First-principles data

With PET-OMAD-S (machine-learned potential), we obtain for a neutral Ge vacancy (V_{Ge}) in GeSi7 [P-43m, #215] (germanium-rich, 32 atoms/cell) an E_f of 3.43 eV.
With DFT (LDA), we obtain for D022 TiAl3 (1 0 0) (t_film = 3.8 Å) (remark: doubtful: it includes the strain energy of another functional's geometry) a surface energy σ of 2.12 J/m2.
Experimentally, Co (phase not stated) has an ordered moment of 1.71 μB (for Co, spin moment, 3d plus 4s, neutron diffraction). With DFT-PBEsol, we obtain for dhcp Co [P63/mmc] a DOS near EF (about ±0.2 eV) of 0.866 states/eV per atom, a spin polarization P close to the Fermi level of -64.91 % and a largest local spin magnetic moment μ_spin of 1.694 Bohr magnetons.
Calculations on Cd2Hg2ZnTe5 [R3m, #160] with MACE-MPA-0 (machine-learned potential) yield a formation energy from the elements of -0.36 eV/atom.
With WC, we obtain for InBi2GaO6 [R3, #146] a volume of 13.4 Å³ per atom.
Measurements on undoped CrTaO4 (alloy, P42/mnm) find a band gap of 2.82 eV (UV-vis diffuse reflectance). With HSE03, we obtain for a neutral Ta-on-Cr antisite (Ta_{Cr}) in CrTaO4 [Cmmm, #65] (biaxial ε∥ = -3% on (001) ≡ {001}_tet, 24 atoms/cell) (remark: doubtful: the moment doesn't fit the electron count, so bands are partly filled on this k-mesh) a calculated maximum bandgap in the neighbourhood of the Fermi energy of 1.866 eV, a calculated ε(lowest unoccupied) − ε(highest occupied) of 0.000 eV, a M_tot per cell of 9.999 Bohr magnetons and a largest local spin magnetic moment μ_spin of 3.017 Bohr magnetons.
With DFT (LDA), we obtain for MgZnO2 (11-20) [P3m1, #156] (t_film = 6.6 Å) a conduction band minimum below the vacuum level of 4.07 eV.
Calculations on Li2SnF6 (10-10) [P-31m, #162] (t_film = 17.5 Å) with DFT-HSE06 yield a calculated direct gap Eg,dir of 7.824 eV.